compound & space group & method & calculated bandgap energy [eV] & experimental value \\
\hline
sodium barium aluminum hydride (NaBaAlH$_{6}$) & F$\bar{4}$3m, No. 216 & HSE06 hybrid DFT & 3.80 & - \\
magnesium antimonate (MgSb$_{2}$O$_{6}$) & P4$_{2}$/mnm, No. 136 & HSE06 hybrid DFT & 3.20 & optical gap = 4.3 eV (powder, optical) \\